DFT results

r²SCAN+D3(BJ) run on rhombohedral double perovskite Ba2BiTaO6, Sn_Ta center, 1 in every 4 substituted (remark: doubtful) finished: theoretical largest eigenvalue gap in the neighborhood of the Fermi level = 2.286 eV; vs expt.: Ba2BiTaO6 (R-3): band gap = 3.2 eV (film, 40 nm, optical absorption)